{"compound": "Sn3Ge", "space_group": "I-42d", "method": "rMS-RPBEl", "near-Fermi-level density of states (DOS, window half-width ≈ 0.2 eV) [states/eV per atom]": 0.505}
{"compound": "CaRuPb2O6", "space_group": "R-3", "system": "R-3 ordered phase, 50% dissimilar pairs", "method": "PBEsol", "V/N [Å3/atom]": 14.0}
{"compound": "NaHgN3O6", "space_group": "R3", "method": "MACE-MPA-0 (machine-learned potential)", "formation energy [eV atom⁻¹]": -0.62}
{"compound": "TiWMoSe6", "space_group": "P3m1", "method": "PBEsol+DMFT", "calculated E_gap [eV]": 0.00}
{"compound": "SnNb2O6", "space_group": "C2/c", "expt.": "volume = 12.87 Å³/atom (diffraction)", "method": "PET-MAD-S 1.6 (machine-learned potential)", "V/N [Å3/atom]": 13.0}
{"compound": "K2YBiS4", "space_group": "P2/m", "method": "PBE0", "calculated lowest direct bandgap [eV]": 3.677}
{"compound": "Ga3Se2S", "space_group": "P3m1", "method": "SG4", "conduction-band effective mass [m₀]": 0.17}
{"compound": "Ti8C2N3", "space_group": "C2/m", "system": "at 6 gigapascals", "method": "GFN1-xTB (tight binding)", "V/N [Å3/atom]": 11.2}
{"compound": "Ta2IrAl3", "space_group": "P6_3/mmc", "system": "at 8 gigapascals", "method": "PET-MAD-S 1.6 (machine-learned potential)", "V/N [Å3/atom]": 14.6}
{"compound": "Sr3Pb5O8", "space_group": "I4mm", "method": "PBEsol", "formation energy [eV atom⁻¹]": -1.69}
{"compound": "Ga4SbAs3", "space_group": "P63mc", "method": "GFN1-xTB (tight binding)", "V/N [Å3/atom]": 25.3}
{"compound": "Sn4PbCdSe6", "space_group": "C2/m", "method": "MACE-MPA-0 (machine-learned potential)", "V/N [Å3/atom]": 27.4}